First-principles data

According to MACE-MPA-0 (machine-learned potential), tetragonal Bi2Co2BaO in P4/mmm, No. 123 has an elastic stiffness c44 of 4.61 GPa, an isotropic Poisson ratio (VRH) of 0.404, a polycrystalline longitudinal sound velocity of 2.945 km/s, a speed of sound (shear waves, polycrystal) of 1.185 km/s and a Debye temperature from elastic constants of 137.1 K.
According to SevenNet-0+D3(BJ) (machine-learned potential), β-H2CdO2 has an elastic stiffness c44 of 13.81 GPa.
At the rigid-ion Morse (force field) level, CaSrSn2O6 in P4/mmm shows an elastic stiffness c44 of 83.08 GPa, an isotropic Poisson ratio (VRH) of 0.254, a polycrystalline longitudinal sound velocity of 6.953 km/s, a speed of sound (shear waves, polycrystal) of 3.994 km/s and a Debye temperature from elastic constants of 558.9 K.
According to SevenNet-0 (machine-learned potential), tetragonal Ni2Pt3Mn3 in P4mm, No. 99 (remark: not the ground state) has an elastic stiffness c44 of 48.35 GPa, an isotropic Poisson ratio (VRH) of 0.421, a polycrystalline longitudinal sound velocity of 4.499 km/s, a speed of sound (shear waves, polycrystal) of 1.661 km/s and a Debye temperature from elastic constants of 235.7 K.
At the GGA-PBEsol level, half-Heusler NiTiSi shows an elastic stiffness c44 of 109.5 GPa, an isotropic Poisson ratio (VRH) of 0.254, a polycrystalline longitudinal sound velocity of 7.581 km/s, a speed of sound (shear waves, polycrystal) of 4.354 km/s and a Debye temperature from elastic constants of 597.4 K.
At the Stillinger-Weber (force field) level, trigonal Zn2Cd2S3Se in P3m1, No. 156 shows an elastic stiffness c44 of 29.57 GPa, an isotropic Poisson ratio (VRH) of 0.303, a polycrystalline longitudinal sound velocity of 5.038 km/s, a speed of sound (shear waves, polycrystal) of 2.680 km/s and a Debye temperature from elastic constants of 314.8 K.
Experiment gives HfN (Fm-3m) a C44 of 150 GPa (295 K, neutron scattering), a Poisson's ratio of 0.28 (sound velocity) and a Debye temperature of 291 K (NaCl type, 298 K, diffraction, X-ray Debye-Waller factors). At the r²SCAN level, rock-salt HfN in Fm-3m shows an elastic stiffness c44 of 127.1 GPa, an isotropic Poisson ratio (VRH) of 0.254, a polycrystalline longitudinal sound velocity of 6.055 km/s, a speed of sound (shear waves, polycrystal) of 3.476 km/s and a Debye temperature from elastic constants of 508.1 K.
At the PET-OMat-S (machine-learned potential) level, tetragonal PdFeB2 in I-4m2, No. 119 shows an elastic stiffness c44 of 102.8 GPa.
According to MACE-MPA-0 (machine-learned potential), rhombohedral Sn2CuPdNi4 in R-3m, No. 166 has an elastic stiffness c44 of 29.22 GPa.
As measured, BP (F-43m) has a Poisson's ratio of 0.15 (polycrystal, derived from nanoindentation modulus and X-ray bulk modulus). According to rev-vdW-DF2, hexagonal BP (boron monophosphide) in P63/mmc, No. 194 (remark: doubtful) has an elastic stiffness c44 of 8.74 GPa and an isotropic Poisson ratio (VRH) of 0.220.
Measurements on Ru (P63/mmc) find a Debye temperature of 600 K (0 K). Measurements on Ru (hcp, P63/mmc) find a Poisson's ratio of 0.25 (298 K, annealed), a longitudinal speed of sound of 6.53 km/s (293 K) and a transverse speed of sound of 3740 m/s, or 3.74 km/s. At the r²SCAN level, face-centered cubic elemental ruthenium shows an elastic stiffness c44 of 267.9 GPa, an isotropic Poisson ratio (VRH) of 0.247, a polycrystalline longitudinal sound velocity of 6.977 km/s, a speed of sound (shear waves, polycrystal) of 4.042 km/s and a Debye temperature from elastic constants of 560.2 K.
At the MACE-MPA-0 (machine-learned potential) level, trigonal Ga3P2Sb in P3m1, No. 156 shows an elastic stiffness c44 of 31.09 GPa, an isotropic Poisson ratio (VRH) of 0.286, a Vickers hardness HV from an empirical formula of 4.860 GPa, a polycrystalline longitudinal sound velocity of 4.833 km/s, a speed of sound (shear waves, polycrystal) of 2.644 km/s and a Debye temperature from elastic constants of 305.9 K.
At the PET-OMat-S (machine-learned potential) level, tetragonal Ni2Co3Si10 in I4/mmm, No. 139 shows an elastic stiffness c44 of 67.31 GPa, an isotropic Poisson ratio (VRH) of 0.344, a polycrystalline longitudinal sound velocity of 6.776 km/s, a speed of sound (shear waves, polycrystal) of 3.303 km/s and a Debye temperature from elastic constants of 471.1 K.
When CdSe (P63mc) is measured, the C44 is 13.2 GPa (at room temperature, on a single crystal), the Poisson's ratio is 0.37, the longitudinal speed of sound is 3.68 km/s (polycrystal, 295 K, ultrasonic pulse-echo), the transverse speed of sound is 1.54 km/s (single crystal, 300 K, piezoelectrically active shear mode) and the Debye temperature is 181 K. According to PET-MAD-S 1.6 (machine-learned potential), wurtzite cadmium(II) selenide in P63mc, No. 186 has an elastic stiffness c44 of 13.78 GPa, an isotropic Poisson ratio (VRH) of 0.349, a polycrystalline longitudinal sound velocity of 3.560 km/s, a speed of sound (shear waves, polycrystal) of 1.714 km/s and a Debye temperature from elastic constants of 187.1 K.
According to GGA-PBEsol, CuSe in F-43m has an elastic stiffness c44 of 16.08 GPa, an isotropic Poisson ratio (VRH) of 0.441, a polycrystalline longitudinal sound velocity of 3.970 km/s, a speed of sound (shear waves, polycrystal) of 1.292 km/s and a Debye temperature from elastic constants of 161.7 K.
According to PET-OMAD-S (machine-learned potential), NaAgTe in P4/nmm has an elastic stiffness c44 of 10.55 GPa, an isotropic Poisson ratio (VRH) of 0.324, a polycrystalline longitudinal sound velocity of 2.813 km/s, a speed of sound (shear waves, polycrystal) of 1.435 km/s and a Debye temperature from elastic constants of 163.9 K.
At the SevenNet-l3i5 (machine-learned potential) level, rhombohedral Mg3CaO8 in R-3, No. 148 shows an elastic stiffness c44 of 49.36 GPa, an isotropic Poisson ratio (VRH) of 0.273, a polycrystalline longitudinal sound velocity of 7.508 km/s, a speed of sound (shear waves, polycrystal) of 4.198 km/s and a Debye temperature from elastic constants of 633.7 K.
As measured, InSb (F-43m) has a Poisson's ratio of 0.298 (isotropic average of measured elastic constants), a longitudinal speed of sound of 3.59 km/s (293 K), a transverse speed of sound of 1.91 km/s (293 K) and a Debye temperature of 202 K. As measured, InSb (zincblende, F-43m) has a Knoop hardness of 2.19 GPa (300 K). According to GGA-PBE, wurtzite indium monoantimonide (remark: doubtful) has an elastic stiffness c44 of 15.39 GPa, an isotropic Poisson ratio (VRH) of 0.290, a Vickers hardness HV from an empirical formula of 2.709 GPa, a polycrystalline longitudinal sound velocity of 3.356 km/s, a speed of sound (shear waves, polycrystal) of 1.826 km/s and a Debye temperature from elastic constants of 182.8 K.
At the PET-OMAD-S (machine-learned potential) level, trigonal Pd5Ag9 in P3m1, No. 156 shows an elastic stiffness c44 of 36.66 GPa.
As measured, ZnSe (F-43m) has a longitudinal speed of sound of 4.37 km/s, a transverse speed of sound of 2.46 km/s and a Debye temperature of 276 K (calorimetric, T→0 limit from published cryogenic heat capacities). As measured, ZnSe (zinc blende, F-43m) has a Poisson's ratio of 0.28. At the GGA-PBEsol level, cubic ZnSe (zinc monoselenide) in Fm-3m, No. 225 shows an elastic stiffness c44 of 37.05 GPa, an isotropic Poisson ratio (VRH) of 0.296, a polycrystalline longitudinal sound velocity of 4.557 km/s, a speed of sound (shear waves, polycrystal) of 2.454 km/s and a Debye temperature from elastic constants of 309.2 K.
According to MACE-MPA-0 (machine-learned potential), RuNiAgAl2 in I4mm has an elastic stiffness c44 of 67.88 GPa and an isotropic Poisson ratio (VRH) of 0.334.
According to GGA-PBEsol, L12 PtNi3 in Pm-3m, No. 221 has an elastic stiffness c44 of 142.7 GPa and a maximum local spin moment of 0.752 μ_B.
According to MACE-MPA-0 (machine-learned potential), trigonal Co2NBr in P3m1, No. 156 has an elastic stiffness c44 of 16.98 GPa, an isotropic Poisson ratio (VRH) of 0.292, a polycrystalline longitudinal sound velocity of 3.812 km/s, a speed of sound (shear waves, polycrystal) of 2.066 km/s and a Debye temperature from elastic constants of 287.3 K.
At the SevenNet-0 (machine-learned potential) level, rhombohedral Pb2Ti3S2 in R-3m, No. 166 shows an elastic stiffness c44 of 26.82 GPa, an isotropic Poisson ratio (VRH) of 0.320, a polycrystalline longitudinal sound velocity of 3.859 km/s, a speed of sound (shear waves, polycrystal) of 1.984 km/s and a Debye temperature from elastic constants of 241.8 K.
According to PET-MAD-S 1.6 (machine-learned potential), trigonal GaB2P3 in P3m1, No. 156 has an elastic stiffness c44 of 90.02 GPa.
Measurements on ZnS (P63mc) find a C44 of 28.6 GPa and a Poisson's ratio of 0.31 (single crystal). Measurements on ZnS (phase not stated) find a Debye temperature of 336 K (from elastic constants extrapolated to 0 K). Measurements on ZnS (sphalerite, F-43m) find a longitudinal speed of sound of 5.31 km/s (mean value for mineral) and a transverse speed of sound of 2.56 km/s. At the CHGNet 0.3.0 (machine-learned potential) level, hexagonal zinc(II) sulfide shows an elastic stiffness c44 of 17.50 GPa, an isotropic Poisson ratio (VRH) of 0.350, a polycrystalline longitudinal sound velocity of 4.937 km/s, a speed of sound (shear waves, polycrystal) of 2.374 km/s and a Debye temperature from elastic constants of 291.4 K.
At the GGA-PBEsol level, In2GaAlSb4 in R3m shows an elastic stiffness c44 of 21.55 GPa, an isotropic Poisson ratio (VRH) of 0.284, a Vickers hardness HV from an empirical formula of 3.561 GPa, a polycrystalline longitudinal sound velocity of 3.836 km/s, a speed of sound (shear waves, polycrystal) of 2.106 km/s and a Debye temperature from elastic constants of 220.7 K.
At the GGA-PBEsol level, tetragonal CdO (cadmium monoxide) in P42/mnm, No. 136 shows an elastic stiffness c44 of 16.02 GPa and an isotropic Poisson ratio (VRH) of 0.425.
According to GGA-PBEsol, cubic Pb2Ge in Fm-3m, No. 225 has an elastic stiffness c44 of 4.70 GPa, an isotropic Poisson ratio (VRH) of 0.434, a polycrystalline longitudinal sound velocity of 2.465 km/s, a speed of sound (shear waves, polycrystal) of 0.842 km/s and a Debye temperature from elastic constants of 92.17 K.
According to PBE+D3, InBNP in P-6m2 (remark: doubtful) has an elastic stiffness c44 of 4.23 GPa and an isotropic Poisson ratio (VRH) of 0.329.
According to SevenNet-0 (machine-learned potential), tetragonal Sn2LaKO6 in P4/mmm, No. 123 has an elastic stiffness c44 of 67.70 GPa, an isotropic Poisson ratio (VRH) of 0.273, a polycrystalline longitudinal sound velocity of 6.213 km/s, a speed of sound (shear waves, polycrystal) of 3.470 km/s and a Debye temperature from elastic constants of 479.0 K.
According to PET-OMat-S (machine-learned potential), hexagonal InNi4 in P-6m2, No. 187 has an elastic stiffness c44 of 57.88 GPa.